Calculated properties

r2SCAN run on GaTi2C [R-3m, No. 166] finished: intrinsic resistivity at 300 K = 15.5 μΩ·cm
PBEsol run on MoP2 [Cmc21, No. 36] (remark: doubtful) finished: intrinsic resistivity at 300 K = 41.0 μΩ·cm; vs measured: resistivity 25.78 μΩ cm (orthorhombic Cmc21, single crystal, 300 K, four-probe resistivity)
PBEsol run on Al3ZnY4 [P4/mmm, No. 123] finished: intrinsic resistivity at 300 K = 25.0 μΩ·cm
r2SCAN run on Cu4NiRu [P4/mmm, No. 123] finished: intrinsic resistivity at 300 K = 13.0 μΩ·cm
PBEsol run on GaAl3 [Cmmm] finished: intrinsic resistivity at 300 K = 3.9 μΩ·cm
r2SCAN run on HfTi2CuAu2Al3 [Amm2] (remark: doubtful) finished: intrinsic resistivity at 300 K = 105.8 μΩ·cm
r2SCAN run on Al3IrNb2 [P63/mmc, No. 194] finished: intrinsic resistivity at 300 K = 47.4 μΩ·cm
r2SCAN run on Y3Si2 [P4/mbm, No. 127], fixed Sc3Si2 cell finished: intrinsic resistivity at 300 K = 87.9 μΩ·cm
PBEsol run on BaCu2Si [Pmmn] finished: intrinsic resistivity at 300 K = 34.6 μΩ·cm
PBEsol run on B2 InPd finished: intrinsic resistivity at 300 K = 12.0 μΩ·cm
PBEsol run on LaRuNi [Imma] finished: intrinsic resistivity at 300 K = 34.2 μΩ·cm
r2SCAN run on ordered Mg0.5Zn0.5Ti [P4mm, No. 99] (remark: doubtful) finished: intrinsic resistivity at 300 K = 59.1 μΩ·cm
PBEsol run on NbRuSi [P4/nmm], on the lattice of NbCoSi finished: intrinsic resistivity at 300 K = 23.4 μΩ·cm
PBEsol run on ZrSc3 [Pmm2, No. 25] finished: intrinsic resistivity at 300 K = 72.7 μΩ·cm
r2SCAN run on NiZrSi [P63mc, No. 186] (remark: doubtful) finished: intrinsic resistivity at 300 K = 46.2 μΩ·cm
r2SCAN run on Pt3YB [P4mm, No. 99] finished: intrinsic resistivity at 300 K = 9.4 μΩ·cm
r2SCAN run on Mo3Ta [P2/m, No. 10] finished: intrinsic resistivity at 300 K = 4.6 μΩ·cm
r2SCAN run on B2 RuAl [Pm-3m], -1.5% uniaxial strain along [111] finished: intrinsic resistivity at 300 K = 6.7 μΩ·cm; vs measured: unstrained RuAl (Pm-3m): resistivity 14.3 μΩ cm (polycrystal, 300 K, van der Pauw)
PBEsol run on NiZnSb [F-43m, No. 216] finished: intrinsic resistivity at 300 K = 7.7 μΩ·cm
r2SCAN run on Sn2YCa [Amm2, No. 38] finished: intrinsic resistivity at 300 K = 49.5 μΩ·cm
PBEsol run on Sn2Al3RhY3 [P-62m, No. 189] finished: intrinsic resistivity at 300 K = 31.8 μΩ·cm
PBEsol run on InCu5P [P4/mmm, No. 123] finished: intrinsic resistivity at 300 K = 9.3 μΩ·cm
r2SCAN run on Al3Au2IrTi2Hf [Amm2, No. 38] finished: intrinsic resistivity at 300 K = 68.6 μΩ·cm
r2SCAN run on SnZrHfC [P-6m2, No. 187] finished: intrinsic resistivity at 300 K = 18.9 μΩ·cm